Simulation summary

Q: What does MS2 give for Ni3 Ru1 Si2 (P4mm)?
A: The theoretical electronic band gap is 0.00 eV.

Q: What does GW (G₀W₀@HSE06) give for ordered Hg0.25Zn0.75S0.25Te0.75 (R3m)?
A: The theoretical electronic band gap is 0.77 eV.

Q: What does HSE06 hybrid DFT give for Mn1 Ti3 (Immm)?
A: The lowest optical phonon frequency at Γ (imaginary shown as negative) is 84.49 cm^-1.

Task: estimate the MACE-MPA-0+D3(BJ) (machine-learned potential) result for Ca1 O4 Sc2 (Fd-3m).
Answer: compression modulus 130 GPa

Q: What does AM05 give for AgLaYAl (F-43m) (on the lattice of MgLaYAl)?
A: The theoretical electronic band gap is 0.00 eV.

Q: What does CAM-B3LYP give for Bi2WO6 (Aea2) (-2.25% uniaxial strain along [010])?
A: The theoretical direct gap Eg,dir is 6.233 eV.

Q: What does DFT (PBEsol) give for Al1 B1 N2 (P3m1) (remark: without LO-TO splitting)?
A: The highest Γ-point phonon frequency is 1019 cm^-1.

Measurements on ZnS (4-layer polytype, P63mc) at ambient pressure find a volume of 19.81 Å³/atom (diffraction).
Q: What does Stillinger-Weber (force field) give for 4H-ZnS (at p = 2.5 GPa)?
A: The mean atomic volume is 19.2 Å³ per atom.

Q: What does WC give for Ga2 In1 Sn1 (P4/mmm)?
A: The average DOS within approximately ±0.2 eV of the Fermi level is 0.445 states/eV per atom.

Q: What does HISS give for Al1 Nb1 Pd2 (P4/mmm) (remark: without LO-TO splitting)?
A: The highest Γ-point phonon frequency is 308 cm^-1.

When Ni2 Sc1 Si2 (I4/mmm) is measured, a = 3.806, c = 9.579 Å (tetragonal).
Task: estimate the DFT (PBEsol) result for Ni2 Sc1 Si2 (I4/mmm).
Answer: lattice parameter a 3.776 Å, unit-cell parameter c 9.516 Å, mass density 5.348 g/cc and mean nearest-neighbour distance 2.382 Å

Q: What does HSE06 hybrid DFT give for Ca1 Ge1 Ir2 Si1 (I4mm) (-1% isotropic strain within the (100) plane)?
A: The lowest optical phonon frequency at Γ (imaginary shown as negative) is 130.6 cm^-1.

Task: estimate the r2SCAN50 result for Ag1 Ga1 O8 Te2 (C2/m).
Answer: theoretical direct gap Eg,dir 6.074 eV

As measured, unstrained C2 Cu1 N3 (Cmcm) has a highest zone-centre phonon of 2294 cm⁻¹ (powder, Raman and infrared spectroscopy).
Q: What does r2SCAN+D3(BJ) give for C2 Cu1 N3 (Cmcm) ((001) biaxial strain, ε∥ = +2%, ε⊥ = 0) (remark: without LO-TO splitting)?
A: The highest Γ-point phonon frequency is 2401 cm^-1.

Q: What does MACE-MPA-0 (machine-learned potential) give for Cd3 Nb2 O8 (C2/m)?
A: The compression modulus is 83 GPa.

Q: What does r2SCAN meta-GGA give for F1 H2 K3 (I4/mmm)?
A: The lattice parameter a is 3.896 Å, the unit-cell parameter c is 16.55 Å, the mass density is 1.829 g/cc and the mean nearest-neighbour distance is 2.712 Å.

Q: What does optB88-vdW give for Al1 Mg1 O4 Sc1 (Imma) (remark: doubtful: it includes the strain energy of another functional's geometry)?
A: The formation energy from the elements is -3.42 eV per atom.

Q: What does r2SCAN meta-GGA give for ordered Ir3Si0.5Ge0.5 (I-42m) (+1.5% uniaxial deformation along [001])?
A: The mean atomic volume is 14.1 Å³ per atom.

Task: estimate the DFT (PBEsol) result for W3Rh5 (Amm2) (at 6 GPa) (remark: without LO-TO splitting).
Answer: highest Γ-point phonon frequency 259 cm^-1

Task: estimate the DFT-LDA result for Mo3Cr (Immm) (+2% biaxial strain in the (001) plane).
Answer: average DOS within approximately ±0.2 eV of the Fermi level 0.713 states/eV per atom and average electron speed at the Fermi level 5.775 10⁵ m/s

Task: estimate the r2SCAN meta-GGA result for Au2 Ba1 Ga2 (I4/mmm) (+1.5% uniaxial deformation along [001]).
Answer: lattice parameter a 4.554 Å, unit-cell parameter c 11.24 Å, mass density 9.555 g/cc, mean nearest-neighbour distance 2.814 Å, min. Ga–1NN distance 2.631 Å and longest Ga–X distance (X = first-shell neighbor) 2.631 Å

Q: What does r2SCAN meta-GGA give for BaZn2GaSi (I4mm)?
A: The formation energy from the elements is -0.37 eV per atom.

Task: estimate the SOGGA result for Co1 Pd1 Si1 (F-43m).
Answer: lowest optical phonon frequency at Γ (imaginary shown as negative) 248.7 cm^-1

Task: estimate the DFT (PBEsol) result for Cu2 Hg1 S1 Sn1 Te3 (Cm) (at p = 1.5 GPa).
Answer: mean atomic volume 26.4 Å³ per atom

Task: estimate the MVS result for kyawthuite (SbBiO4) (C2/c).
Answer: theoretical direct gap Eg,dir 3.190 eV

Task: estimate the DFT-LDA result for Al2 Rh1 Ru1 (P4/mmm) (remark: without LO-TO splitting).
Answer: highest Γ-point phonon frequency 359 cm^-1

Task: estimate the HSE06 hybrid DFT result for C4 Hf1 Sn1 Zr2 (P3m1).
Answer: theoretical electronic band gap 1.48 eV

Task: estimate the HSE06 hybrid DFT result for CsKCa2As2 (P4mm).
Answer: theoretical electronic band gap 1.87 eV

Q: What does DFT (PBEsol) give for Lu1 O3 Sc1 (P-6m2)?
A: The compression modulus is 136 GPa.

Q: What does SCAN give for Al1 Pt3 (P-6m2) (remark: doubtful)?
A: The average electron speed at the Fermi level is 6.977 10⁵ m/s.

Q: What does HSE06 hybrid DFT give for ordered Ga0.6Al0.4P0.6Sb0.4 (Imm2) (-2% isotropic strain within the (001) plane)?
A: The theoretical electronic band gap is 0.78 eV.

Task: estimate the r2SCAN meta-GGA result for ordered Cs0.2K0.6Na0.2H (Cm).
Answer: average distance from K to its 6 nearest neighbors 2.832 Å and average distance from Na to its 6 nearest neighbors 2.726 Å